Crystal	Space group	System	Functional	Remark	Result	experiment
ScGaO3	R32	-	PBEsol	-	computed minimum direct energy gap 3.946 eV	-
monoclinic HfO2	P21/c	-	optB88-vdW	-	computed minimum direct energy gap 4.116 eV	smallest direct gap 5.61 eV (monoclinic, powder, 300 K, diffuse reflectance)
ordered Sn0.25Ge0.25Si0.5O2	No. 6	-2% biaxial strain in the (010) plane	GW (G₀W₀@PBE)	-	computed minimum direct energy gap 4.409 eV	-
Ga2AlN3	No. 146	-	HSE06	-	computed minimum direct energy gap 3.925 eV	Ga2AlN3 (alloy, P63mc): band gap 4.09 eV (film, photoluminescence peak)
AlB7N8	No. 187	-	optB88-vdW	-	computed minimum direct energy gap 2.718 eV	-
ordered CuGa0.5Al0.5O2	No. 164	-	PBEsol	-	computed minimum direct energy gap 2.115 eV	-
Al3B5N8	Imm2	-	r²SCAN+D3(BJ)	-	computed minimum direct energy gap 2.052 eV	-
AlB3P4	No. 44	-	PBE+D3(BJ)	-	computed minimum direct energy gap 0.905 eV	-
Zn2HfSnO6	R3	at 16 GPa	LDA	-	computed minimum direct energy gap 3.112 eV	-
ordered CaSn0.5Ge0.5F4	No. 99	at 4 GPa	LDA	-	computed minimum direct energy gap 3.543 eV	-
ordered In0.25Ga0.75As	No. 115	-	PBEsol	doubtful: the gap is so narrow that the bands may be crossed or inverted	computed minimum direct energy gap 0.083 eV	In0.25Ga0.75As (alloy, F-43m): band gap 1.18 eV (film, strained on GaAs, optical measurement)
ZrSi7C8	No. 156	-	LDA	-	computed minimum direct energy gap 1.080 eV	-
wurtzite cadmium(II) telluride	-	-	B3LYP	-	computed minimum direct energy gap 1.615 eV	CdTe (P63mc): band gap 1.47 eV (film, UV-Vis absorption)
PbMgS2	R3m	at 3 GPa	PBEsol	-	computed minimum direct energy gap 1.599 eV	-
tantalum(V) oxide	No. 59	-0.75% uniaxial strain along [010]	HSE06@PBE	-	computed minimum direct energy gap 4.841 eV	unstrained Ta2O5 (Amm2): band gap 4.0 eV (powder, diffuse reflectance)
CdSnMgO3	No. 99	at 2 GPa	r2SCAN	-	computed minimum direct energy gap 1.542 eV	-
ordered Hg0.8Mg0.2Se0.2Te0.8	No. 82	+1.5% uniaxial strain along [110], other dimensions held	r²SCANh	-	computed minimum direct energy gap 0.441 eV	-
BaB2ZrO6	No. 148	-1% biaxial strain in the (0001) plane	HSE06@PBE	-	computed minimum direct energy gap 6.679 eV	-
Ca2GaTaN4	No. 99	-	PBEsol	-	computed minimum direct energy gap 1.201 eV	-
ordered Mg0.5Zn0.5O	No. 156	-	GW (G₀W₀@LDA)	-	computed minimum direct energy gap 3.867 eV	Mg0.5Zn0.5O (alloy, P63mc): band gap 4.5 eV (film)
InAl2P3	No. 156	-3.6% biaxial strain in the (0001) plane	GW (G₀W₀@PBE)	-	computed minimum direct energy gap 2.471 eV	-
FeSeS	No. 31	+2.4% biaxial strain in the (100) plane	PBE+rVV10L	-	computed minimum direct energy gap 0.788 eV	-
ordered W0.25Mo0.75Te2	No. 44	-0.75% uniaxial strain along [100]	rev-vdW-DF2	-	computed minimum direct energy gap 0.917 eV	-
ordered Ga0.2Al0.8As	No. 44	+0.5% uniaxial strain along [001]	LDA	-	computed minimum direct energy gap 1.367 eV	-
Li2FeO3	No. 36	+2% biaxial strain in the (100) plane	PBEsol0	-	computed minimum direct energy gap 3.095 eV; maximum local spin moment 3.322 Bohr magnetons	-
ordered Ga0.5In0.5P0.5Sb0.5	No. 160	-	MS2	-	computed minimum direct energy gap 0.369 eV	-
ordered W0.5Mo0.5Se1.5Te0.5	No. 156	-2.25% uniaxial strain along [11-20], other dimensions held	GW (G₀W₀@PBE)	doubtful	computed minimum direct energy gap 1.341 eV	-
4H-SiC	P63mc	-1.5% biaxial strain in the (10-10) plane	HSE06@PBE	-	computed minimum direct energy gap 4.378 eV	unstrained SiC (3C, F-43m): smallest direct gap 6.0 eV (298 K)
GaAl2B3N6	No. 156	+4.5% shear strain between [11-20] and [1-100]	HSE03	-	computed minimum direct energy gap 4.723 eV	-
Ge3SiO8	P2/m	-	HSE06@PBE	-	computed minimum direct energy gap 3.993 eV	-
Sr3PCl3	Pm-3m	-	PBE0	-	computed minimum direct energy gap 3.101 eV	-
wurtzite SiGe	P63mc	-	HSE06	-	computed minimum direct energy gap 1.061 eV	-